DFT results

Calculations on La2PdCuZn4 (space group Amm2) with vdW-DF2 yield a formation energy of -0.50 eV/atom.
With HSE06, we obtain for Pd₂AuZn₃ (space group P4/mmm) ((001)-plane biaxial strain: +0.5%) a lowest optical phonon at the zone centre (negative if imaginary) of 59.56 cm⁻¹.
Calculations on chalcopyrite In₀.₅Ga₀.₅P with PBEsol yield a volume of 22.6 Å³/atom.
Calculations on CrIrS (space group Cmcm) with rVV10 yield a density of states within about 0.2 eV of the Fermi level of 0.598 states/eV per atom, a shear modulus (Hill average) of 49.21 GPa, a Young's modulus (Hill average) of 120.1 GPa and a Poisson's ratio (Hill average) of 0.220.
With r²SCAN, we obtain for Y4CuAg3Sn2 (space group Cm) (remark: doubtful: the cell and its end members may not have kept one structure) an energy of mixing from Y2Cu2Sn and Y2Ag2Sn in the Cmmm structure of 11.38 meV/atom.
With LDA, we obtain for In₂Bi (space group P6₃/mmc) a density of states within about 0.2 eV of the Fermi level of 0.424 states/eV per atom.
Calculations on Pt5Pd (space group P4/mmm) with PBEsol yield a resistivity times mean free path, ρλ (along c) of 4.871 10⁻¹⁶ Ω m².
Calculations on lead(IV) oxide (PbO₂) (space group Pnnm) with PBEsol yield a lattice constant a of 4.983 Å, a lattice constant b of 5.008 Å, a lattice constant c of 3.410 Å, a density of 9.334 g/cm³, a mean distance to the nearest neighbour of 2.174 Å and a shortest distance from Pb to its first shell of neighbours of 2.174 Å. As measured, PbO2 (P42/mnm) has a density of 9.3 g/cm³ (specific gravity).
Calculations on VPd₂Zn (space group P4/mmm) with HSE06 yield an elastic constant C13 of 136.9 GPa, an elastic constant C33 of 248.2 GPa, an elastic constant C44 of 99.63 GPa, a Poisson's ratio (Hill average) of 0.304, a longitudinal speed of sound in a polycrystal of 5.413 km/s and a transverse speed of sound in a polycrystal of 2.871 km/s.
With r²SCAN, we obtain for ordered Mg₀.₂₅Zn₀.₇₅O (space group P3m1) (uniaxial strain ε = +2.25% along [0001]) an energy relative to the unstrained cell of 2.520 meV/atom and a uniaxial stress, positive in tension of 3.369 GPa.
With PBEsol+D3(BJ), we obtain for NaLaTe₂ (space group R3̄m) (remark: without LO-TO splitting) a highest zone-center phonon of 167 cm-1.
With r²SCAN, we obtain for GdTlS2 (space group R-3m) a largest spin moment on one atom of 7.001 μB.
Calculations on VZrCN (space group I4₁md) (fixed VNbCN cell) with mBEEF yield a density of states within about 0.2 eV of the Fermi level of 0.516 states/eV per atom.
With PET-OMat-S (machine-learned potential), we obtain for Mg₄SnSe₂Te₃ (space group R3m) ((0001)-plane biaxial strain: -1%) an energy relative to the unstrained cell of 1.464 meV/atom and a mean in-plane stress, positive in tension of -0.952 GPa.
Calculations on tetragonal silicon disulfide (space group I4̄2d) (uniaxial strain ε = +0.75% along [110]) with PET-OMat-S (machine-learned potential) yield a volume of 23.4 Å³/atom. Measurements on unstrained SiS2 (I-42d) find a volume of 21.34 Å³/atom (diffraction).
With r²SCAN+D3(BJ), we obtain for β-YDS ((100)-plane biaxial strain: +1.5%) a computed band gap of 5.46 eV.